Calculated properties

[optB88-vdW] Ba2Ag6SnPb intermetallic [Amm2]: density of states within about 0.4 eV of the Fermi level = 0.456 states/eV per atom
[r2SCAN] titanium gallium boride (Ti3GaB) [Cmcm]: volume = 14.8 Å³/atom
[SevenNet-l3i5 (machine-learned potential)] MnP-type nickel monosilicide, uniaxial strain ∥ [100]: -2% (remark: without LO-TO splitting): highest zone-center phonon = 360 cm-1 [expt.: NiSi (Pnma): highest zone-centre phonon 398 cm⁻¹ (film, Raman scattering at room temperature)]
[SevenNet-l3i5 (machine-learned potential)] Ti3MoCN3 [Pmm2]: lowest optical phonon at the zone centre (negative if imaginary) = 56.51 cm⁻¹
[PBEsol] thorium osmium hydride (ThOsH6) [R-3m], under biaxial strain of +3% in the (10-10) plane: volume = 8.7 Å³/atom
[LDA] Ga4PBiSb2 [Pmm2] (remark: without LO-TO splitting): highest zone-center phonon = 337 cm-1
[rVV10] AlSCl [P3m1]: calculated band gap = 3.55 eV
[DD-RSH-CAM] Cs2SeN2 [R-3m]: calculated smallest direct gap = 3.129 eV
[N12] GaAl3AsSb3 [Amm2], at 4 GPa (remark: doubtful: the gap is so narrow that the bands may be crossed or inverted): calculated smallest direct gap = 0.050 eV
[GAM] ZnFeP2O7 [P1]: formation energy = -1.78 eV/atom
[HSE06] calcium yttrium lithium sulfide (CaYLiS3) [C2/m]: calculated smallest direct gap = 2.694 eV
[B1WC] magnesium zinc sulfide (MgZn2S3) [I-4m2], pressure: 3 GPa: calculated band gap = 3.66 eV